DFT results

Task: estimate the r2SCAN meta-GGA result for GdMnFeGe2 (I-4m2).
Answer: net spin moment 0.0 Bohr magnetons per atom

Task: estimate the r2SCAN+rVV10 result for K2Ce2InS6 (C2/m).
Answer: net spin moment 0.1 Bohr magnetons per atom

Task: estimate the r2SCAN+U result for Pb(VO)2(PO4)2 (P2_1/c).
Answer: net spin moment 0.0 Bohr magnetons per atom

Q: What does r2SCAN meta-GGA give for Sc5CBi2Sb (P4/mmm)?
A: The net spin moment is 0.1 Bohr magnetons per atom.

Task: estimate the r2SCAN meta-GGA result for Cs2Ni2US4 (C2/m).
Answer: net spin moment 0.0 Bohr magnetons per atom

Task: estimate the r2SCAN meta-GGA result for LaFeSn (P4/nmm).
Answer: net spin moment 0.0 Bohr magnetons per atom

Task: estimate the r2SCAN meta-GGA result for Fe2P (P-62m).
Answer: net spin moment 1.0 Bohr magnetons per atom
As measured, Fe2P (P-62m) has a net moment of 0.98 μB/atom (by magnetisation measurements, on a single crystal).

Q: What does r2SCAN meta-GGA give for CaLa2MgCo (P4/mmm)?
A: The net spin moment is 0.0 Bohr magnetons per atom.

Q: What does r2SCAN meta-GGA give for Ba2MnPd3As4 (P-4m2)?
A: The net spin moment is 0.0 Bohr magnetons per atom.

Task: estimate the r2SCAN+U result for Sr2La2CoW2O12 (R-3m).
Answer: net spin moment 0.2 Bohr magnetons per atom

Task: estimate the r2SCAN meta-GGA result for ScVPt6 (P4/mmm).
Answer: net spin moment 0.0 Bohr magnetons per atom

Q: What does r2SCAN meta-GGA give for YTi (Pbcm)?
A: The net spin moment is 0.0 Bohr magnetons per atom.

Task: estimate the r2SCAN+rVV10 result for K2NpBr4Cl2 (C2/m).
Answer: net spin moment 0.0 Bohr magnetons per atom

Task: estimate the r2SCAN+rVV10 result for Ba3PtP (P2_1/c).
Answer: net spin moment 0.1 Bohr magnetons per atom

Task: estimate the r2SCAN meta-GGA result for MnCu5Al6 (Immm).
Answer: net spin moment 0.2 Bohr magnetons per atom

Q: What does r2SCAN+rVV10 give for K3Pu3SnS8 (R-3m)?
A: The net spin moment is 1.0 Bohr magnetons per atom.

Task: estimate the r2SCAN meta-GGA result for Sc5Sb3 (Pnma).
Answer: net spin moment 0.0 Bohr magnetons per atom

Q: What does r2SCAN meta-GGA give for PbNbF6 (C2/m)?
A: The net spin moment is 0.1 Bohr magnetons per atom.

Q: What does r2SCAN meta-GGA give for VNi6Zn5 (Cmmm)?
A: The net spin moment is 0.0 Bohr magnetons per atom.

Q: What does r2SCAN+U give for Mn(SO4)2 (R3)?
A: The net spin moment is 0.3 Bohr magnetons per atom.

Q: What does r2SCAN+U give for LiIn2NpBr6 (P2_1/c)?
A: The net spin moment is 0.4 Bohr magnetons per atom.

Task: estimate the r2SCAN meta-GGA result for ScMnSn (P-62m).
Answer: net spin moment 0.0 Bohr magnetons per atom

Q: What does r2SCAN+rVV10 give for C14H18Fe (P-1)?
A: The net spin moment is 0.0 Bohr magnetons per atom.

Task: estimate the r2SCAN+U result for FrNiInF6 (Imma).
Answer: net spin moment 0.0 Bohr magnetons per atom